Calculated properties

According to r²SCAN, LaAg$_4$ (I4/mmm) has a volume of 21.9 Å³ per atom. According to r²SCAN, SrZn$_2$In$_2$ (I4/mmm) has a volume of 24.2 Å³ per atom. At the r²SCAN level, Sr$_3$Sn$_5$ (Cmcm) shows a volume of 31.8 Å³ per atom. In the lab, Sr3Sn5 (Cmcm) shows a volume of 30.90 Å³/atom (diffraction). At the r2SCAN+rVV10 level, K$_2$LiGeBr$_5$ (Cmc2$_1$) shows a volume of 29.4 Å³ per atom. At the r2SCAN+rVV10 level, Cs$_2$CdNp$_2$S$_6$ (C2/m) shows a volume of 30.7 Å³ per atom. At the r2SCAN+rVV10 level, NH$_4$InI$_4$ (I4$_1$/a) shows a volume of 26.5 Å³ per atom. At the r²SCAN level, ScHf$_2$Ni$_2$ (P4/mbm) shows a volume of 17.2 Å³ per atom. According to r²SCAN, Sc$_6$Co$_2$Al (Immm) has a volume of 19.6 Å³ per atom. According to r2SCAN+rVV10, C$_{14}$H$_{13}$ClO$_4$ (P-1) has a volume of 9.6 Å³ per atom. At the r2SCAN+rVV10 level, PdSeS (P2$_1$2$_1$2$_1$) shows a volume of 20.5 Å³ per atom. According to r2SCAN+rVV10, NaAgZrCl$_6$ (P-31c) has a volume of 25.2 Å³ per atom. At the r²SCAN level, La3Ru2Ga9 (Immm) shows a volume of 19.2 Å³ per atom.